Compound & Symmetry & Case & measured & Functional & Result \\
\hline
Mg$_3$CaSi$_4$O$_{12}$ & C2 & - & - & diffusion Monte Carlo on cohesion (with LDA's fixed nodes) & DMC cohesive energy 6.128 eV/atom \\
BiNiCeH$_2$ & P6$_3$/mmc & - & - & DFT (r2SCAN) & first-step weight loss due to H$_2$ release 0.49 % \\
sarcopside-type Fe$_3$P$_2$O$_8$ & - & - & - & the RPA on the spins' coupling (on r2SCAN+U's orbitals) & E$_{AFM}$ − E$_{FM}$ (RPA) -7 meV per magnetic atom \\
Ba3Y2Cu2PtO10 & C2/m & - & - & hybrid DFT (HSE06) & total magnetic moment per atom 0.00 μ_B/atom \\
KSr$_4$B$_3$O$_9$ & Ama2 & - & - & diffusion Monte Carlo on cohesion (with LDA's fixed nodes, against r2SCAN) & cohesive energy correction ΔE$_{coh}$ from diffusion quantum Monte Carlo -0.08 eV/atom \\
Rh$_3$YB$_2$ & P6/mmm & spin polarization neglected & - & DFT (r2SCAN) & ρ 8.87 g/cm³; energy of cohesion 6.24 eV/atom; density of states at the Fermi level 0.358 per eV per atom \\
TiPrN$_2$ & R$\bar{3}$m & - & - & DFT (r2SCAN) & volume per atom 12.9 A^3/atom \\
AlCu$_3$S$_4$ & I$\bar{4}$2m & - & - & DFT (r2SCAN) & ρ 4.01 g/cm³; energy relative to competing phases 11 meV per atom; energy of cohesion 4.02 eV/atom; density of states at the Fermi level 0.80 per eV per atom \\
TiHf$_3$C$_4$ & Cmmm & double counting: fixed, bands: r2scan, kelvin: 600 & - & r2SCAN+DMFT at 600 K with a fixed double counting, paramagnetic & DMFT bandgap E$_g$ in the PM phase 0.0 eV; correlation-induced mass enhancement calculated with DMFT 1.01; DMFT-calculated electronic heat capacity coefficient per f.u. 2.4 mJ/(mol K²); DMFT local moment m$_{loc}$ on long timescales 0.00 μB; instantaneous local moment (DFT+DMFT) 1.454 μB \\
orthorhombic BaSi$_2$ & - & - & volume = 29.03 Å³/atom (diffraction) & DFT (r2SCAN) & volume per atom 29.4 A^3/atom \\
cubic antiperovskite Sr$_3$PN & - & - & - & DFT (r2SCAN) & volume per atom 25.8 A^3/atom \\
TiHf$_2$N$_3$ & P6$_3$/mmc & - & - & DFT (r2SCAN) & ρ 11.24 g/cm³; energy relative to competing phases 86 meV per atom; energy of cohesion 7.14 eV/atom; density of states at the Fermi level 0.40 per eV per atom \\